Computed values

1. MnPtZn2 (space group #59): DFT (r2SCAN) largest sphere-integrated spin magnetisation 3.92 μ_B
2. Cs2CdCl3F (space group #71): r2SCAN+rVV10 mean atomic volume 29.3 Å^3/atom
3. Hf3Te4S2 (space group #156): r2SCAN+rVV10 (remark: metallic, and in good metals electrons carry most of the heat) ratio of bulk modulus to shear modulus 1.41, longitudinal wave velocity 2.86 km s⁻¹, shear sound velocity 1.73 km s⁻¹, average speed of sound 1.91 km s⁻¹, θ_D 187 K, minimum lattice thermal conductivity 0.38 W/(m·K)
4. CoNi3Si2 (space group #72): DFT (r2SCAN) optical dielectric constant (real part, 633 nm) 1.9, imaginary part of the dielectric constant at a wavelength of 633 nm 24
5. Cs5As2Br12 (space group #166): r2SCAN+rVV10 As-4s N(E_F) per eV per As atom 0.81, As-4p N(E_F) per eV per As atom 0.019, Br-4p N(E_F) per eV per Br atom 0.63
6. CaPdAu2 (space group R-3m): DFT (r2SCAN) interband contribution to ε_2 at 3 eV 8.6, interband contribution to ε_2 at 5 eV 4.6
7. Ba2YGaS5 (space group Cmc21): hybrid DFT (HSE06) theoretical minimum direct band gap 2.66 eV, theoretical band gap with SOC 2.63 eV
8. K2OsCOBr5 (space group #62): r2SCAN+rVV10 hole effective mass along the c axis 1.4 m₀, hole effective mass along a 6.8 m₀, hole eff. mass (b direction) 18 m₀
9. La6Pt4Bi (space group #63): DFT (r2SCAN) spontaneous magnetization 0.025 T, electron spin polarisation at ε_F -1 %
10. TaNbW2B4 (space group #25): DFT (r2SCAN) (remark: metallic, and in good metals electrons carry most of the heat) ratio of bulk modulus to shear modulus 1.52, longitudinal wave velocity 6.78 km s⁻¹, shear sound velocity 4.02 km s⁻¹, average speed of sound 4.45 km s⁻¹, θ_D 599 K, minimum lattice thermal conductivity 1.7 W/(m·K)
11. β-lithium arsenate: DFT (r2SCAN) electric field gradient V_zz at As 0.33 ×10²¹ V/m², η_Q(As) 0.93, magnitude of C_Q(As) 2.49 MHz, highest pure quadrupole resonance frequency of arsenic 1.41 MHz
12. Mn(H2PO4)2·4H2O (space group #2): r2SCAN+U+rVV10 single-crystal elastic constant C24 -0.6 GPa, single-crystal elastic constant C25 3.4 GPa, single-crystal elastic constant C26 7.4 GPa, single-crystal elastic constant C34 -2.4 GPa, single-crystal elastic constant C35 2.2 GPa, single-crystal elastic constant C36 -1.6 GPa
13. Ni2TiGe (space group P63/mmc): DFT (r2SCAN) distance between the nearest nickel and germanium atoms 2.37 Å, distance between the nearest nickel and titanium atoms 2.58 Å
14. Y6GeP2Se3 (space group #12): DFT (r2SCAN) average imaginary part of the interband relative permittivity (800–2500 nm) 2.1
15. Ce3Ir2Cu2Si4 (space group #71): DFT (r2SCAN) magnetic moment 0.00 μ_B/atom
16. BaSrPbBr6 (space group #163): r2SCAN+rVV10 mean atomic volume 39.0 Å^3/atom
17. BaSm2CuO5 (space group #62): r2SCAN+U μ_net without 4f moments 0.00 μB per formula unit
18. NiPt(CN)6 (space group Fm-3m): DFT (r2SCAN) largest sphere-integrated spin magnetisation 1.69 μ_B
19. CrFe4 (space group Fmmm): DFT (r2SCAN) hyperbolic bandwidth 0.00 eV, average imaginary part of the interband relative permittivity (800–2500 nm) 43
20. C12H9BrN4O (space group #2): r2SCAN+rVV10 effective hole mass 10° away from the [1−11] direction 0.91 m₀, effective hole mass 26° away from the [111] direction 7.0 m₀, hole effective mass at 30° from the normal to the bc plane 34 m₀
21. YZr4Rh5 (space group P4/mmm): DFT (r2SCAN) CIELAB lightness L* 71, a* 4, b* 8, CIE 1976 a,b chroma 9
22. MnPd6Cu2 (space group #12): DFT (r2SCAN) magnitude of C_Q(Cu) 4.63 MHz, highest pure quadrupole resonance frequency of copper 2.36 MHz
23. Y10Bi3Sb3 (space group P-62m): r2SCAN+rVV10 theoretical band gap with SOC 0.00 eV
24. MoCrCo2 (space group #123): DFT (r2SCAN) electron occupation of the 4d subshell per molybdenum atom 5.4, DOS-weighted average of E − E_F over occupied Mo 4d states -2.97 eV, electron occupation of the 3d subshell per chromium atom 5.1, DOS-weighted average of E − E_F over occupied Cr 3d states -2.13 eV, electron occupation of the 3d subshell per cobalt atom 7.7, DOS-weighted average of E − E_F over occupied Co 3d states -2.55 eV
25. Ba2Fe2As4O11 (space group I4/mcm): r2SCAN+U electric field gradient V_zz at Ba -4.16 ×10²¹ V/m², η_Q(Ba) 0.91, magnitude of C_Q(Ba) 23.7 MHz, highest pure quadrupole resonance frequency of barium 13.4 MHz, electric field gradient V_zz at Fe -1.54 ×10²¹ V/m², η_Q(Fe) 0.00
26. NaV3Cl8 (space group #166): r2SCAN+U+rVV10 Bader partial charge averaged over Na sites 0.86 e, Bader partial charge averaged over V sites 1.57 e, Bader partial charge averaged over Cl sites -0.70 e
27. TaW4Ir5 (space group #123): DFT (r2SCAN) reflectivity at 450 nm 58 %, reflectivity at 550 nm 57 %, reflectivity at 633 nm 55 %, reflectivity at 650 nm 54 %
28. Ti2IBr3 (space group #31): r2SCAN+U+rVV10 shifted to the HSE06 gap theoretical blueshift of the absorption onset from the bandgap 0.18 eV, photon energy at which the direct absorption coefficient reaches 10 μm⁻¹ 3.78 eV, optical absorption coefficient for vertical transitions at a wavelength of 589 nm 0.00 per μm, maximum theoretical PV efficiency for a 0.5-micrometer-thick absorber (direct absorption only) 6.1 %
29. Rb4PbU3S12 (space group #229): r2SCAN+rVV10 theoretical bandgap 0.68 eV
30. Rh2SiBi (space group Pmc21): DFT (r2SCAN) Rh-4d N(E_F) per eV per Rh atom 0.20, Si-3p N(E_F) per eV per Si atom 0.16, Bi-6s N(E_F) per eV per Bi atom 0.023, Bi-6p N(E_F) per eV per Bi atom 0.15
31. EuIrIn4 (space group #63): DFT (r2SCAN) mean atomic volume 23.7 Å^3/atom; vs expt.: volume 23.69 Å³/atom (293 K, diffraction)
32. C4H16Ga2MnN4S4 (space group #15): r2SCAN+rVV10 m_e* (DOS) 5.3 m₀, effective density of states in the conduction band at 300 K 3.1e+20 cm^-3, splitting between the lowest CB and the next like-spin CB 0.00 eV, density-of-states mass m_d* for holes 19 m₀, N_v at 300 K 2.1e+21 cm^-3, spacing between the uppermost valence band and the next one of like spin 0.00 eV